{"compound": "ZrNiIr2", "space_group": "P4/mmm", "method": "r²SCAN", "average volume per atom [Å³ per atom]": 14.7}
{"compound": "K3La2ScTe6", "space_group": "C2/m", "method": "r2SCAN+rVV10", "average volume per atom [Å³ per atom]": 36.3}
{"compound": "CrCoGe", "space_group": "P63/mmc", "experimental value": "volume = 12.43 Å³/atom (300 K, diffraction)", "method": "r²SCAN", "average volume per atom [Å³ per atom]": 12.5}
{"compound": "Na2CaFeCl6", "space_group": "P1", "method": "r2SCAN+U", "average volume per atom [Å³ per atom]": 24.2}
{"compound": "La3Rh2Cu2Ge2Si2", "space_group": "Immm", "method": "r²SCAN", "average volume per atom [Å³ per atom]": 19.8}
{"compound": "Ag3RhCl2F6", "space_group": "C2/m", "method": "r²SCAN", "average volume per atom [Å³ per atom]": 16.2}
{"compound": "Ti2Fe3Ge", "space_group": "R-3m", "method": "r²SCAN", "average volume per atom [Å³ per atom]": 13.4}
{"compound": "Ag7Zn3Al2", "space_group": "P-1", "method": "r²SCAN", "average volume per atom [Å³ per atom]": 16.6}